Calculated properties

formula & space group & case & method & volume [Å³ per atom] & experiment \\
\hline
Li2NiO2 & No. 164 & - & CHGNet 0.3.0 (machine-learned potential) & 8.7 & Li2NiO2 (Immm): volume = 9.39 Å³/atom (diffraction) \\
ZnAl2SnN4 & No. 82 & - & DFT (PBEsol) & 11.8 & - \\
GeSi6C & P3m1 & +1% biaxial strain in the (0001) plane & HSE06 hybrid DFT & 18.2 & - \\
SiO2 & No. 5 & -1.5% uniaxial strain along [100] & r2SCAN meta-GGA & 16.9 & unstrained SiO2 (P3121): volume = 12.56 Å³/atom (diffraction) \\